Calculated properties

Na3ScF6 (P2_1/c), +2% biaxial strain in the (001) plane | DFT-PBEsol | longest distance from Sc to its first shell of neighbours 2.031 Å | strain normal to the (001) plane -1.424 %
rock-salt KI, at 6 GPa | DFT-PBE | volume 34.7 Å³ per atom; vs expt.: KI (Fm-3m) at ambient pressure: volume 44.09 Å³/atom (diffraction)
ZrTaGe2 (Pmm2), -2.4% uniaxial strain along [010], other dimensions held | PET-OMAD-S (machine-learned potential) | energy relative to the unstrained cell 8.120 meV/atom | uniaxial stress, positive in tension -6.253 GPa
CaLaNiO4 (Cmcm) | PBE+U | largest spin moment on one atom 1.370 μB
Ba4Se3O (Pm-3m) | MACE-MPA-0 (machine-learned potential) (remark: without LO-TO splitting) | highest zone-center phonon 136 cm⁻¹
In3Al3P4As2 (Cm) | PBEsol+D3 (remark: doubtful: it includes the strain energy of another functional's geometry) | formation energy -0.35 eV per atom
CrSiTe3, freestanding sheet | RPBE | largest spin moment on one atom 2.832 μB
Ag3Sb (Pmm2), +4.5% shear strain between [001] and [010] | SCAN | density of states within about 0.2 eV of the Fermi level 0.281 states/eV per atom | mean Fermi velocity 9.607 10⁵ m/s
TaNb5N6 (P-62m), +1.6% biaxial strain in the (0001) plane | DFT-r2SCAN | density of states within about 0.4 eV of the Fermi level 0.195 states/eV per atom
HfWO5 (Pmma), at 2.5 GPa | WC | volume 12.4 Å³ per atom
Co6GeSi5 (Pmm2), -2.25% uniaxial strain along [001] | PBE+D2 | calculated band gap 0.00 eV
Ga2AlAs3 (P3m1), -2.4% biaxial strain in the (10-10) plane, other dimensions held | GW (G0W0 from PBE) | calculated smallest direct gap 1.490 eV
CuGaSiO4 (Cc), +1% biaxial strain in the (001) plane, other dimensions held | DFT-HSE06 | calculated smallest direct gap 2.308 eV
Te2MoO9 (Cmmm) | PET-OMat-S (machine-learned potential) | bulk modulus 138 GPa
Y2Pd2SiTe (R3m) | DFT (LDA) | calculated band gap 0.22 eV
InTe (R3m) | PBE+D3+SOC (remark: doubtful: the gap is so narrow that the bands may be crossed or inverted) | calculated band gap 0.12 eV; vs expt.: InTe (I4/mcm): band gap 0.22 eV (polycrystal, optical absorption)
MgNiCo4O8 (F-43m) | BLYP | magnetic moment 0.14 μB per atom
V2ZrSnH2 (Pmm2) | PET-OMat-S (machine-learned potential) (remark: doubtful) | formation energy -0.13 eV per atom
Sr3Si2Sb4 (C2/c) | DFT-r2SCAN | lowest optical phonon at the zone centre (negative if imaginary) 39.06 cm⁻¹
ordered AlP0.8As0.2 (I-4) | GFN1-xTB (tight binding) | volume 21.4 Å³ per atom
SnSe2, freestanding sheet, +1.5% biaxial strain in its plane | MACE-MPA-0 (machine-learned potential) | energy relative to the unstrained cell 4.163 meV/atom | mean in-plane stress, positive in tension 0.989 N/m
ScAlO3 (C2/c) | GW (G0W0 from PBEsol) | calculated band gap 6.43 eV
B6NSb5 (P3m1) | PET-OMat-S (machine-learned potential) | lowest optical phonon at the zone centre (negative if imaginary) -295.7 cm⁻¹
GeSi2O6 (C2), +0.8% biaxial strain in the (100) plane | HSE06@PBE | calculated band gap 6.67 eV